Calculated properties

[rVV10] omeiite (OsAs2) [Pnnm]: calculated band gap = 0.45 eV; vs experiment: optical gap = 0.9 eV (300 K, direct)
[HSEsol] CsYZnSe3 [Cmcm]: calculated band gap = 2.98 eV; vs experiment: band gap = 2.29 eV ((001) face, optical)
[BLYP] orthorhombic calcium metastannate (CaSnO3) [Pnma, No. 62]: calculated band gap = 2.13 eV; vs experiment: optical gap = 4.44 eV (at an unstated temperature)
[HSE06, corrected for spin-orbit coupling] BaCuTeF [P4/nmm]: calculated band gap = 1.80 eV; vs experiment: band gap = 2.3 eV (298 K, bulk sample)
[HSE06+D3] Cs2ZnSn3Se8 [P212121]: calculated band gap = 1.96 eV; vs experiment: band gap = 2.12 eV (orthorhombic)
[QSGW with the vertex] rock-salt barium monosulfide, geometry: r2SCAN-rVV10: calculated band gap = 4.05 eV; vs experiment: band gap = 4.0 eV
[TASK] monoclinic InKS2 [C2/c, No. 15], geometry: r2SCAN-rVV10: calculated band gap = 3.81 eV
[TASK] Na7Co2O6 [C2/c], on the r2SCAN structure: calculated band gap = 0.00 eV
[G₀W₀@PBE] orthorhombic LaGaO3 [Pnma], on the r2SCAN structure: calculated band gap = 5.44 eV; vs experiment: band gap = 4.4 eV
[r2SCANh] PbCl2-type barium diiodide: calculated band gap = 4.41 eV
[an optimally tuned hybrid with spin-orbit coupling] tetragonal Ga4GePb4S12 [P-421c, No. 114], r2SCAN-optimized structure: calculated band gap = 3.12 eV; vs experiment: band gap = 2.35 eV (tetragonal, approximate)
[BEEF-vdW] K2Hg3Sn2S8 [Aea2]: calculated band gap = 1.39 eV; vs experiment: band gap = 2.39 eV (α, orthorhombic)
[HSE06, changed by as much as spin-orbit coupling changes the semilocal one] beta-plumbous fluoride, r2SCAN-optimized structure: calculated band gap = 5.32 eV; vs experiment: band gap = 5.84 eV (298 K, reflectance)
[TASK] perovskite barium zirconium trisulfide [Pnma, No. 62], geometry: r2SCAN-rVV10: calculated band gap = 1.80 eV; vs experiment: band gap = 1.81 eV (distorted perovskite, ceramic, 300 K, photoluminescence)
[DFT-HSE06] tetragonal Ge2Na2Se6Zn [I4/mcm, No. 140], geometry: r2SCAN-rVV10: calculated band gap = 2.23 eV; vs experiment: Ge2Na2Se6Zn (tetragonal): band gap = 2.36 eV
[HSEsol] ZrSiO4 [I41/amd]: calculated band gap = 6.55 eV; vs experiment: band gap = 6.5 eV (body-centred tetragonal, approximate experimental value)